Computed values

When Al2SbAs in P-4m2, #115 is calculated with LC-ωPBE (remark: doubtful: it includes the strain energy of another functional's geometry), the mixing enthalpy with respect to F-43m AlAs and F-43m AlSb is 40.13 meV per atom. When AlNaP2Se3S3 in P1, #1 is calculated with vdW-DF2, the arithmetic mean of the Voigt and Reuss shear moduli is 12.33 GPa, the E_VRH is 31.54 GPa, the maximum zone-centre vibrational frequency of the computational cell is 477.1 cm⁻¹ and the ν_VRH is 0.279. We ran PBEsol on Lu2SrS2H4 in I4/mmm, #139 and found that its bulk elastic modulus is 80 GPa. When Ag2BaSeTe in P3m1, #156 is calculated with TASK, the electron effective mass is 0.22 m0. When Sn3Mg4GeP8 in P1, #1 is calculated with HSE06, the theoretical energy band gap is 2.16 eV. When HgNi in Pm-3m is calculated with PBEsol, the density of states N(E) averaged over approximately EF ± 0.2 eV is 0.615 states/eV per atom and the average band velocity magnitude at EF is 5.415 10⁵ m/s. Experiment gives unstrained CuScO2 (3-layer polytype, R-3m) an optical gap of 3.88 eV (powder, UV-vis absorption spectra). When 3R-CuScO2 (-0.8% uniaxial strain along [1-100]) is calculated with HSE06, the theoretical direct gap Eg,dir is 3.642 eV. When BiCo2Zr2Sb in P-4m2, #115 (1 + 1 superlattice) is calculated with PBEsol, the Debye temperature (elastic) is 359.7 K.